First-principles data

compound, space group, system, functional, theoretical band gap [eV], expt.
MnRhP4, P2/m, -, LDA, 0.00, -
Ba2PdO3, Immm, "(1 0 0) surface, 9.7 Å thick", r2SCAN, 0.00, -
Mg2Hg, Pnma, "(100) surface, 9.2 Å film", r2SCAN, 0.00, "bulk Mg2Hg (phase not stated): band gap 0 eV (a metal, no gap)"
Al4P3As, R3m, "(11-20) surface, 3.9 Å thick", HSE06, 2.91, -
V2B3, Cmcm, -, r2SCAN, 0.00, -
wurtzite CuCl, P63mc, "(11-20) surface, 7.7 Å film", PBE+D3(BJ), 1.30, bulk CuCl (F-43m): band gap 3.39 eV (2 K)
HfWC, P3m1, "(11-20) surface, 4.6 Å film", r2SCAN, 0.00, -
Mg3ZnO4, R-3m, "(11-20) surface, 6.0 Å film", HSE06, 2.94, -
BN, Fmm2, -, PBE0@PBE, 5.37, "BN (h-BN, P63/mmc): band gap 5.97 eV (approximate)"
scheelite-type PbWO4, I4_1/a, "(0 0 1) surface, 6.0 Å thick", PBEsol, 2.63, "bulk PbWO4 (scheelite, I41/a): band gap 3.9 eV"
KF, Fm-3m, -, HSE06@PBE, 8.44, band gap 10.7 eV (rocksalt)
Al2PAs, R3m, -, HSE06@PBE, 2.06, -
alpha-NaS, -, "(10-10) surface, 4.4 Å thick", optB88-vdW, 1.18, -
GaAlNP, P3m1, "(11-20) surface, 3.5 Å film", PBE+D4, 2.51, -
SnSSe, C2/m, "2D sheet, thickness of 2 layers", HSE06@PBE, 1.48, "SnSSe (alloy, P-3m1): band gap 1.59 eV (nanostructure, diffuse reflectance)"
PtS2, P-3m1, "2D sheet, thickness of 4 layers", PBE+D3(BJ), 0.38, "PtS2 (P-3m1): optical gap 1.6 eV (nanostructure, 1 layer)"